Computed values

r2SCAN+rVV10 run on W3TeO12 [P1] finished: mean atomic volume = 12.2 Å³ per atom
r2SCAN+rVV10 run on InTa2Se4 [P63/mmc] finished: mean atomic volume = 22.0 Å³ per atom
r²SCAN run on Ag3AuS2 [R-3m] finished: mean atomic volume = 25.5 Å³ per atom; vs observed: Ag3AuS2 (P4132): volume 19.13 Å³/atom (diffraction)
r²SCAN run on Ti2Ta4Nb5 [P-1] finished: mean atomic volume = 17.9 Å³ per atom